First-principles data

Calculations on TaCoSi (space group Cmcm) with LDA (VWN) yield an electronic density of states near the Fermi level (within about 0.2 eV) of 0.615 states/eV per atom.
With MACE-MPA-0 (machine-learned potential), we obtain for AlNi3Y2Ge4 (space group No. 115) a lowest zone-centre optic mode frequency (negative when imaginary) of 28.51 1/cm.
Calculations on Tl2TeO2F4 (space group No. 87) with LDA (remark: doubtful: it includes the strain energy of another functional's geometry) yield an E_f of -1.74 eV/atom.
Calculations on Re2Mo2SSe7 (space group No. 8) (-1.6% [001] uniaxial strain) with rev-vdW-DF2 yield an atomic volume of 20.0 Å³ per atom.
Calculations on HgLi2GeS2Se2 (space group No. 42) (biaxial ε∥ = +1%, (001) plane) with SCAN+rVV10 (remark: doubtful) yield a harmonic average of the effective mass of holes over crystal directions of 0.574 m_e.
With PBEsol, we obtain for HgInGa4S8 (space group P-42m) an electronic density of states near the Fermi level (within about 0.4 eV) of 0.176 states/eV per atom.
Calculations on Pb2ZrBaO6 (space group No. 99) with PBEsol yield an E_f of -2.16 eV/atom.
Calculations on U3O8 (space group No. 65) (biaxial ε∥ = +2.25%, (010) plane) with MS1 yield an atomic volume of 15.6 Å³ per atom. As measured, unstrained U3O8 (C222) has a volume of 15.08 Å³/atom (diffraction).
With r2SCAN, we obtain for UPt2Sn (space group P63/mmc) (+2.4% biaxial strain in the (0001) plane, other dimensions held) a net magnetic moment μ of 0.52 μ_B/atom.
Calculations on NbLa3O7 (space group No. 62) with PBEsol (remark: without LO-TO splitting) yield a top zone-centre optical mode of 815 1/cm.
Calculations on TlHBr2 (space group No. 140) (+4.5% shear deformation between [110] and [001]) with GLLB-SC yield an electron effective mass m* of 0.36 m_e.
Calculations on Ta5Zr3N6 (space group No. 12) (at the lattice parameters of Ta5Nb3N6) with PBEsol yield a bulk modulus of 353 GPa.
Calculations on Na3P (space group No. 221) with r2SCAN yield an atomic volume of 41.3 Å³ per atom. Experimentally, Na3P (P63/mmc) has a volume of 23.32 Å³/atom (165 K, diffraction).
With r2SCAN, we obtain for Cu4BeS5 (space group No. 160) a unit-cell edge length a of 3.576 Å, a cell parameter along the c axis of 45.14 Å, a calculated density of 4.220 g/cm³, a nearest-neighbor distance averaged over all atoms of 2.196 Å, a shortest bond length from S to its first coordination sphere of 2.118 Å and a longest S bond length in the first coordination shell of 2.288 Å.
Calculations on ilmenite-type TiZnO3 (-0.5% [0001] uniaxial strain) with HSE06 yield an average strain perpendicular to the loading direction of 0.099 %.
Calculations on In2La2O4I3Br (space group No. 107) with OFR2 yield an electron effective mass m* of 0.42 m_e.
With HISS, we obtain for cubic ZrBaO3 (space group No. 221) ((110)-plane biaxial strain: -3%, cell clamped out of plane) a calculated band-gap energy of 5.53 eV. As measured, unstrained ZrBaO3 (perovskite, Pm-3m) has a band gap of 5.0 eV (powder, optical spectroscopy).
Calculations on AgNi2S4 (space group No. 227) with PBEsol yield an atomic volume of 16.4 Å³ per atom.
With r2SCAN, we obtain for SnMgAs2 (space group No. 8) an atomic volume of 27.7 Å³ per atom.
With r2SCAN, we obtain for BaLaNiSbO6 (space group Cm) a net magnetic moment μ of 0.20 μ_B/atom.
Calculations on Pd12NbZrSb2 (space group No. 139) (-0.8% [100] uniaxial strain) with PBEsol yield an atomic volume of 15.6 Å³ per atom.
Calculations on NiV2TiSi2 (space group No. 166) with PET-OMat-S (machine-learned potential) yield a lowest zone-centre optic mode frequency (negative when imaginary) of 166.2 1/cm.
With PBEsol, we obtain for BiAu3S4 (space group No. 12) an atomic volume of 20.5 Å³ per atom.
With HSE06, we obtain for TaCs2OBr5 (space group No. 107) (pressurized to 3 GPa) an atomic volume of 30.0 Å³ per atom.